orthorhombic calcium magnesium silicide (Pnma, no. 62), biaxial ε∥ = -1.5%, (001) plane | DFT-HSE06 (remark: doubtful: the step to a band edge, which was taken from another method's bands, may not hold here) | computed minimum vertical band gap 0.353 eV; vs lab value: unstrained CaMgSi (Pnma): band gap 0.26 eV (photoemission)
trigonal InAl2BP4 (P3m1, no. 156), uniaxial [0001] strain of +0.75% | HSE06@PBE | computed band gap 0.95 eV